{"compound": "Mg3La4Sn", "space_group": "R-3m", "method": "DFT-r2SCAN", "computed band gap Eg [eV]": 0.00}
{"compound": "C₄H₈I₄Sn", "space_group": "P-42₁c", "system": "+1% (110) biaxial strain", "method": "DD-r2SCANH", "computed band gap Eg [eV]": 5.64}
{"compound": "Pb₃HgZn₃S₇", "space_group": "R3m", "system": "same cell size and shape as Cd₃HgZn₃S₇", "method": "DFT-HSE06", "computed band gap Eg [eV]": 1.38}
{"compound": "Ti₂VMoSe₈", "space_group": "Cm", "method": "DFT-HSE06", "computed band gap Eg [eV]": 0.00}
{"compound": "wolframite-type MgWO₄", "system": "uniaxial strain ε = -1% along [010]", "method": "DFT-r2SCAN", "computed band gap Eg [eV]": 3.74, "experiment": "MgWO4 (P2/c): optical gap 4.17 eV (at an unstated temperature, by ultraviolet–visible spectroscopy, on a sample made by solid-state reaction)"}
{"compound": "CaV₂O₆", "space_group": "P-31m", "system": "same cell size and shape as SrV₂O₆", "method": "B3LYP", "computed band gap Eg [eV]": 3.36}
{"compound": "Ni6CuAgGa4", "space_group": "I4/mmm", "method": "DFT-HSE06", "computed band gap Eg [eV]": 0.00}
{"compound": "RuNiAg₂Al₆", "space_group": "Amm2", "method": "DFT-HSE06", "computed band gap Eg [eV]": 0.00}